Na2PdO3 (space group #12) by SOGGA11 → theoretical smallest direct gap 1.458 eV
BaCF (space group #12), +2.4% biaxial strain in the (001) plane by r2SCAN+D3(BJ)-ATM → theoretical smallest direct gap 3.639 eV
Sc4Al3N7 (space group R3m) by HSE06 hybrid DFT → theoretical smallest direct gap 2.555 eV
Ga2AlB3N2P4 (space group Cm), +0.75% biaxial strain in the (001) plane by HSE06 hybrid DFT → theoretical smallest direct gap 1.061 eV, energy relative to the unstrained cell 1.353 meV/atom, mean in-plane stress, positive in tension 2.187 GPa
ordered Cd0.5Mg0.5S (space group #31), +2.4% uniaxial strain along [001], other dimensions held by r2SCAN+D3(BJ)-ATM → theoretical smallest direct gap 2.441 eV
diarsenic triselenide (space group #62) by MN15 → theoretical smallest direct gap 2.380 eV; vs observed: As2Se3 (phase not stated): smallest direct gap = 2.2 eV (single crystal, optical absorption and photoconduction)
NaBaSF (space group #129) by RS-DDH → theoretical smallest direct gap 5.343 eV
Sr2AuBi (space group Fm-3m) by PBE0 → theoretical smallest direct gap 1.149 eV
Al3P2As (space group I-4m2), at 1 GPa by HSE06 hybrid DFT → theoretical smallest direct gap 2.583 eV
wurtzite zinc monosulfide, +1.5% uniaxial strain along [1-100] by HSE06 hybrid DFT → theoretical smallest direct gap 3.248 eV; vs observed: unstrained ZnS (2H, P63mc): band gap = 3.91 eV (2 K, gap at Gamma)
HgTl2PbBr4 (space group #12), -0.75% biaxial strain in the (010) plane by HSE06 hybrid DFT → theoretical smallest direct gap 2.914 eV
SrZrP2O8 (space group #12) by HSE06 hybrid DFT → theoretical smallest direct gap 5.877 eV
ordered In0.75Ga0.25Sb (space group #121) by PBE0-1/3 → theoretical smallest direct gap 1.434 eV
AgCd2AlTe4 (space group I-42m), -1.5% biaxial strain in the (001) plane by DD-RSH-CAM → theoretical smallest direct gap 2.033 eV
SrPdH2 (space group #166) by vdW-DF-cx → theoretical smallest direct gap 0.874 eV
Cd5Hg2S6Se (space group #44), -1% uniaxial strain along [100] by HSE06 hybrid DFT → theoretical smallest direct gap 1.157 eV, energy relative to the unstrained cell 0.428 meV/atom, uniaxial stress, positive in tension -0.520 GPa
ordered Ga0.75Al0.25P0.5Sb0.5 (space group #25) by HSE06 hybrid DFT → theoretical smallest direct gap 0.944 eV, hole mass (harmonic mean over directions) 0.169 m_e, shear modulus (Hill average) 42.66 GPa, Young's modulus (Hill average) 105.8 GPa, Poisson's ratio (Hill average) 0.241, Vickers hardness (empirical estimate) 6.441 GPa
MgMoTeO6 (space group P312), on the lattice of MgMnTeO6 by HSE06 hybrid DFT → theoretical smallest direct gap 1.441 eV
In2Ga5P3As4 (space group #160), on the lattice of In2Al5P3As4 by HSE06 hybrid DFT → theoretical smallest direct gap 0.990 eV
Li2CdSnS4 (space group I-42m), -3% biaxial strain in the (001) plane by PBEsol+D3(BJ) → theoretical smallest direct gap 1.955 eV; vs observed: unstrained Li2CdSnS4 (Pmn21): band gap = 3.26 eV (powder, diffuse reflectance)
Rb2FCl (space group #166) by M06-2X → theoretical smallest direct gap 7.999 eV
PbCdBr2I2 (space group #12), +1.12% shear strain between [010] and [001] by evGW0@r2SCAN → theoretical smallest direct gap 4.187 eV
BaAl2Te4 (space group #97) by HSE06 hybrid DFT → theoretical smallest direct gap 2.486 eV
CsIrTe2 (space group #194) by DFT (PBEsol) → theoretical smallest direct gap 0.879 eV